Simulation summary

crystal; symmetry; system; experimental value; functional; remark; result
rock-salt quicklime; Fm-3m; pressurized to 4 GPa; CaO (Fm-3m) at ambient pressure: smallest direct gap = 7.08 eV (assigned to Γ though others put the least direct gap at X, at an unstated temperature); CAM-B3LYP; -; calculated minimum vertical band gap 9.003 eV
BeCdSi2As4; I-4; -; -; r2SCAN; -; "lowest zone-center optical phonon frequency (negative if imaginary) 78.52 1/cm; lattice thermal conductivity at 300 K, averaged over x, y and z 16.63 W/m·K; lattice thermal conductivity κ_⊥ (normal to c) at 300 K 17.30 W/m·K; lattice thermal conductivity in the c direction at 300 K 15.29 W/m·K; mean phonon thermal conductivity κ_ph at 300 K, excluding phonon-isotope scattering 17.08 W/m·K"
SiN; Pnnm; -; -; PBEsol; -; ε_s 8.5
MgBiO3; R-3; (10-10) biaxial strain, ε_∥ = +2%, ε_⊥ = 0; -; PBEsol; -; lowest zone-center optical phonon frequency (negative if imaginary) 96.40 1/cm
Rb2SBr4I2; C2/m; -; -; HSE06; -; calculated band gap 1.61 eV
In2Al2AsSb3; P3m1; -; -; rev-vdW-DF2; -; calculated band gap 0.00 eV
In2AlGaSe4; I-42m; -; -; LDA; without LO-TO splitting; highest-frequency Γ mode without LO–TO splitting 368 1/cm
B-vanadium(V) oxide; C2/c; -; V2O5 (Pmmn): static permittivity = 13.84; PBEsol; -; ε_s 83.0
Sr3Mg2Cu2As4; P-3m1; -; -; PET-OMat-S (machine-learned potential); -; "polycrystalline shear modulus in the Voigt-Reuss-Hill approximation 37.51 GPa; polycrystalline Young's modulus (Hill) 90.63 GPa; C11 115.3 GPa; C12 31.35 GPa; C13 24.90 GPa; C33 80.99 GPa"
Mg2SnGe2O8; C2/m; -; -; SevenNet-l3i5 (machine-learned potential); -; atomic volume 11.3 Å3/atom
Cu2CaCl4; P-42m; -; -; PBEsol0; -; calculated band gap 4.04 eV
TiWRhAl3; Amm2; -; -; SevenNet-0 (machine-learned potential); -; "polycrystalline shear modulus in the Voigt-Reuss-Hill approximation 29.11 GPa; polycrystalline Young's modulus (Hill) 82.48 GPa; Poisson's ratio (Hill) 0.417; polycrystalline longitudinal elastic wave velocity v_l 5.191 km/s; isotropic aggregate V_S 1.963 km/s; θ_D from elastic constants 267.5 K"
Sr2IrPtCN; F222; -; -; r²SCAN+SOC; -; density of states N(E) averaged over approximately E_F ± 0.4 eV 0.300 states/eV per atom
Ti2GeSi2; Immm; -; -; AM05; -; density of states N(E) averaged over approximately E_F ± 0.2 eV 0.312 states/eV per atom
ScSbFe2O6; R3; -; -; PET-OMat-S (machine-learned potential); "not the ground state; without LO-TO splitting"; highest-frequency Γ mode without LO–TO splitting 662 1/cm
rock-salt hafnium mononitride; -; -; Poisson's ratio = 0.25 (cubic), Debye temperature = 421 K (B1, calorimetric, computed per mole of metal atoms, not per mole of all atoms, low-temperature specific heat); r2SCAN; -; "Poisson's ratio (Hill) 0.255; polycrystalline longitudinal elastic wave velocity v_l 6.117 km/s; isotropic aggregate V_S 3.510 km/s; θ_D from elastic constants 514.6 K"
SnGeSi2O8; P2/m; -; -; HSE06; -; calculated minimum vertical band gap 4.577 eV
ZrMoGe2Sb2; P4mm; -; -; BEEF-vdW; -; density of states N(E) averaged over approximately E_F ± 0.2 eV 0.412 states/eV per atom
WRuN2; P3m1; -; -; PET-MAD-S 1.6 (machine-learned potential); "doubtful: it relaxed to a cell whose proportions differ from the given one's by over 8%; without LO-TO splitting"; highest-frequency Γ mode without LO–TO splitting 729 1/cm
NbW2RuC4; Cmm2; -; -; r2SCAN; -; formation energy per atom -0.13 eV atom⁻¹
ScNbO4; C2/c; -; -; PBEsol; -; ε_s 31.1
RuAl (ruthenium aluminide); P4/mmm; -; RuAl (Pm-3m): band gap = 0 eV (metallic, no gap); HSE12s; -; calculated band gap 0.00 eV
HfZrTiSSe5; P1; -; -; PET-OMAD-S (machine-learned potential); doubtful: it includes the strain energy of another functional's geometry; ΔE_mix vs. Cm Hf2ZrSSe5 and Cm ZrTi2SSe5 7.772 meV/atom
PdAuSb2; P-3m1; -; -; r2SCAN; -; atomic volume 22.2 Å3/atom
Ca2Co2BSi; Immm; -3% (100) biaxial strain; -; HISS; -; lowest zone-center optical phonon frequency (negative if imaginary) 110.6 1/cm
Ba2HfO4; I4/mmm; -; -; PBEsol; doubtful; "lattice thermal conductivity at 300 K, averaged over x, y and z 3.083 W/m·K; lattice thermal conductivity in the c direction at 300 K 2.533 W/m·K; mean phonon thermal conductivity κ_ph at 300 K, excluding phonon-isotope scattering 3.087 W/m·K"
NbIrNiZn; I-4m2; -; -; PBEsol; doubtful; intraband plasma energy for polarisation parallel to the c axis 1.413 eV
TlHfS2Cl; P21/m; uniaxially strained by +1.5% along [010]; -; GW (G0W0@HSE06); -; calculated band gap 2.73 eV
In5As3SO2; Pmm2; +0.8% uniaxial strain along [100]; -; r2SCAN; -; atomic volume 26.4 Å3/atom
GeSi3; P-4m2; -1.5% (001) biaxial strain; -; Tersoff (force field); -; "energy relative to the unstrained structure 4.332 meV/atom; mean biaxial stress (tension positive) -2.259 GPa"
BaAuSn; P-6m2; -; -; HSE06; -; "density of states N(E) averaged over approximately E_F ± 0.2 eV 0.423 states/eV per atom; average electron speed at the Fermi level 6.051 10⁵ m/s; polycrystalline shear modulus in the Voigt-Reuss-Hill approximation 21.95 GPa; polycrystalline Young's modulus (Hill) 55.81 GPa; C11 96.86 GPa; C12 38.39 GPa"
ZrPtS3Te; P3m1; -0.5% (0001) biaxial strain; -; r²SCAN+D3(BJ); -; atomic volume 22.7 Å3/atom